Simulation summary

Zr2HfC3 (space group I4/mmm, tetragonal) was studied in DFT (PBE), where its cell volume per atom equals 13 Å^3/atom.
Within PET-OMat-S (machine-learned potential), CdHgSe2 (space group P-4m2, tetragonal) ((001) plane strained biaxially by -1.5%) is found to have a strain energy per atom of 1.632 meV/atom and an average in-plane stress (tensile positive) of -0.584 GPa.
CdHg2ZnTe4 (space group Pmm2, orthorhombic) (ε_[001] = +2.4%, uniaxial) was studied in r2SCAN meta-GGA, where its strain energy per atom equals 1.662 meV/atom and its uniaxial stress σ (positive in tension) equals 0.677 GPa.
Sr2TiSnO6 (space group P4/mmm) (at 8 GPa) was studied in r2SCAN meta-GGA, where its ΔV/V equals -4.047 %.
Within PET-OMAD-S+D3(BJ) (machine-learned potential), BiI3 (space group P-3, trigonal) ((0001) plane strained biaxially by +1.2%) is found to have a strain energy per atom of 0.965 meV/atom and an average in-plane stress (tensile positive) of 0.305 GPa.
LiF2H (space group R-3m, rhombohedral) was studied in DFT (PBE), where its cell volume per atom equals 9 Å^3/atom.
Co4N (space group Pm-3m, cubic) (lattice parameters set to Mn4N values) was studied in r2SCAN meta-GGA, where its N(E) within ~0.2 eV of EF equals 0.972 states/eV per atom, its spin polarization near EF equals -77.46 % and its highest spin magnetic moment among all atomic sites equals 2.082 Bohr magnetons. Experiment gives Co4N (Pm-3m) an ordered moment of 1.43 μB (film, for Co, 300 K, XMCD).
Within DFT (PBE), AuSbSSe (space group R3m) (at 1 GPa) is found to have a computed VBM–CBM gap of 0.4 eV.
delta′-NbN (space group P63/mmc, hexagonal) was studied in r2SCAN meta-GGA, where its cell volume per atom equals 11 Å^3/atom. Measurements on it find a volume of 10.55 Å³/atom (diffraction).
Within HSE06@PBE, ZrSnSe4 (space group I-4, tetragonal) ((110) plane strained biaxially by +1.5%) is found to have a computed VBM–CBM gap of 1.7 eV.
Within PW91, IrRh2Al (space group P4/mmm) (remark: doubtful) is found to have a N(E) within ~0.2 eV of EF of 0.949 states/eV per atom.
Within DFT (PBE), wurtzite BN is found to have a cell volume per atom of 6 Å^3/atom. In the lab, BN (F-43m) shows a volume of 5.91 Å³/atom (diffraction).
Ni2InSb (space group Pmm2) (at 4 GPa) was studied in optB88-vdW, where its computed VBM–CBM gap equals 0.0 eV.
Within AM05, K2LiFeF6 (space group P-3m1) is found to have a highest spin magnetic moment among all atomic sites of 4.106 Bohr magnetons.
YCr2Ge (space group Ama2, orthorhombic) was studied in DFT (PBE), where its a-axis length equals 16.86 angstrom, its b-axis lattice constant equals 9.096 angstrom and its c equals 5.256 angstrom.
Ba2HgFeS4 (space group P4/mmm, tetragonal) ((110) plane strained biaxially by +0.5%) was studied in SevenNet-l3i5 (machine-learned potential), where its strain energy per atom equals 0.355 meV/atom and its average in-plane stress (tensile positive) equals 0.381 GPa.
Within r2SCAN+D3(BJ), AuHO (space group Aem2) (-2.4% biaxial strain in the (100) plane, other dimensions held) is found to have a conduction-band effective mass of 0.66 m0.
CrGe2S3 (space group Immm) was studied in r2SCAN+rVV10, where its net magnetic moment μ equals 0.7 μ_B/atom.
Within rVV10, Ca2BiNbO6 (space group Pmm2, orthorhombic) is found to have a wavenumber of the lowest-lying optical phonon at the Brillouin zone centre (negative if imaginary) of -135.2 1/cm.
WMoSe4 (space group Pmmn, orthorhombic) (ε_[001] = -4.5%, uniaxial) was studied in PBE+D3(BJ), where its computed lowest direct band-gap energy E_dir equals 0.958 eV. As measured, unstrained WMoSe4 (alloy, P63/mmc) has a smallest direct gap of 1.6 eV (80 K, reflectance).
Zr3TiN4 (space group Pm-3m, cubic) was studied in DFT (PBE), where its cell volume per atom equals 12 Å^3/atom.
Within SevenNet-0 (machine-learned potential), WTaIrPt (space group Pmm2, orthorhombic) (at 4 gigapascals) is found to have a cell volume per atom of 16 Å^3/atom.
PbTiO3 (space group Pm-3m) (on the lattice of PbZrO3) was studied in PBEsol0, where its computed lowest direct band-gap energy E_dir equals 3.583 eV.
Sn4Ge9Si3 (space group Cm, monoclinic) was studied in MACE-MPA-0 (machine-learned potential), where its elastic Debye temperature θD equals 264.8 K.
Ca2FeSbO6 (space group P4/mmm, tetragonal) was studied in DFT (PBE), where its N(E) within ~0.2 eV of EF equals 0.300 states/eV per atom, its spin polarization near EF equals -63.71 % and its highest spin magnetic moment among all atomic sites equals 3.245 Bohr magnetons.
Within rev-vdW-DF2, Pb2BiTaO6 (space group Pmm2, orthorhombic) (at 3 gigapascals) (remark: doubtful) is found to have a direction-averaged hole mass mh (harmonic mean) of 1.566 m0.
LiSrGaP2 (space group I-4m2, tetragonal) (ε_[110] = -2%, uniaxial) was studied in GW (G₀W₀@PBE), where its computed lowest direct band-gap energy E_dir equals 1.479 eV.
WTiRh3Al7 (space group P312, trigonal) was studied in PET-OMAD-S (machine-learned potential), where its second-order elastic constant C44 equals 55.36 GPa, its Poisson's ratio (Voigt–Reuss–Hill average) equals 0.316, its isotropic aggregate VP equals 5.700 km s⁻¹, its polycrystalline transverse sound velocity equals 2.955 km s⁻¹ and its elastic Debye temperature θD equals 402.7 K.
Within PW91, In2GaAlSe6 (space group P-6m2, hexagonal) (at 0.5 gigapascals) is found to have a cell volume per atom of 25 Å^3/atom.
Within DFT (PBEsol), SrZrO3 (space group Imma, orthorhombic) is found to have a wavenumber of the lowest-lying optical phonon at the Brillouin zone centre (negative if imaginary) of 69.64 1/cm, a one-third of the trace of the high-frequency dielectric tensor of 4.666 and a directionally averaged long-wavelength refractive index of 2.160.
Within r2SCAN+rVV10, calcite-type AlBO3 (space group R-3c) is found to have a formation energy from the elements of -3.0 eV atom⁻¹.
Within rSCAN, Sn4S5Se2Te (space group Cm, monoclinic) (remark: doubtful: the gap is so narrow that the bands may be crossed or inverted) is found to have a computed VBM–CBM gap of 0.1 eV.